At the PBE+D3(BJ) level, SnTe2 (P63mc) shows a compression modulus of 48 GPa.
At the LDA level, Nb (columbium) (Im3̄m) shows a compression modulus of 194 GPa. Experiment gives it a bulk modulus of 170.2 GPa (298 K, isothermal).
According to PBEsol, BaTaO₃ (Pm3̄m) has a compression modulus of 196 GPa.
According to PBEsol, Al₃GaAs₄ (P3m1) has a compression modulus of 72 GPa.
According to PBEsol, ScInO₃ (R3c) has a compression modulus of 175 GPa.
At the PBEsol level, LaIn₃ (Pm3̄m) shows a compression modulus of 60 GPa.
At the GFN1-xTB (tight binding) level, cubic gallium monoarsenide shows a compression modulus of 56 GPa. When it is measured, the bulk modulus is 78.4 GPa (zincblende).
At the SevenNet-l3i5+D3(BJ) (machine-learned potential) level, AuAsP₂Se₇ (C2) shows a compression modulus of 27 GPa.
According to PET-OMAD-S (machine-learned potential), LiSr₂CBr (P4/mmm) has a compression modulus of 31 GPa.
According to PBE, CdPbAs₂ (P4̄m2) has a compression modulus of 42 GPa.
At the PBEsol level, NiO (F-43m) (on the lattice of ZnO) shows a compression modulus of 100 GPa. As measured, unstrained NiO (bunsenite, Fm-3m) has a bulk modulus of 205 GPa (single crystal, 298 K, adiabatic).
At the PET-OMat-S (machine-learned potential) level, TiW₂CN₂ (Amm2) shows a compression modulus of 319 GPa.
According to PBEsol, In5BN6 (P31m) has a compression modulus of 158 GPa.
At the PBEsol level, Zr₃VC₄ (Pm3̄m) (in the Zr₃TaC₄ lattice) shows a compression modulus of 214 GPa.
According to MACE-MPA-0 (machine-learned potential), SnSiO₄ (P2) has a compression modulus of 35 GPa.
According to MACE-MPA-0 (machine-learned potential), HfZrGe₂ (Pmmn) (remark: doubtful) has a compression modulus of 134 GPa.
At the PET-OMAD-S (machine-learned potential) level, ZnSiN₂ (zinc silicon nitride) (P3m1) shows a compression modulus of 182 GPa.
According to MACE-MPA-0 (machine-learned potential), LiZn2O3 (C2/c) has a compression modulus of 118 GPa.
At the MACE-MPA-0 (machine-learned potential) level, Sr₂RuPbO₆ (P4/mmm) shows a compression modulus of 121 GPa.
According to PBEsol, hexagonal cadmium(II) telluride has a compression modulus of 42 GPa. In experiments on CdTe (zincblende, F-43m), the bulk modulus is 42 GPa (powder, high-pressure XRD).
According to PBEsol, GaAl₂P₃ (Imm2) (in the GaAl₂As₃ lattice) has a compression modulus of 50 GPa.
At the PBE level, ZnAl2O4 spinel (Fd-3m) shows a compression modulus of 189 GPa. Experiment gives it a bulk modulus of 208.5 GPa (gahnite, adiabatic, Brillouin scattering).
At the PBE level, Mg4GeSiO8 (C2/m) shows a compression modulus of 154 GPa.
At the PET-OMat-S (machine-learned potential) level, VTa₃P₄ (Pmm2) shows a compression modulus of 190 GPa.
According to SevenNet-l3i5 (machine-learned potential), SiTiN₂ (R3̄m) has a compression modulus of 314 GPa.
According to LDA, Mg4SSe2Te (Amm2) has a compression modulus of 49 GPa.
According to LDA, Janus SnSSe (P3m1) has a compression modulus of 44 GPa.
At the PBE level, ScGaN2 (P4/mmm) (on the lattice of ScAlN2) shows a compression modulus of 245 GPa.
According to PET-OMat-S (machine-learned potential), AlBi2FeO6 (R3) has a compression modulus of 115 GPa.
According to PET-MAD-S 1.6 (machine-learned potential), SbTe₂I (Pmma) has a compression modulus of 22 GPa.
At the PET-OMat-S (machine-learned potential) level, TaNb2C3 (C2/m) (C2/m order) shows a compression modulus of 295 GPa.
According to GFN1-xTB (tight binding), NbSi₅C₆ (P3m1) has a compression modulus of 182 GPa.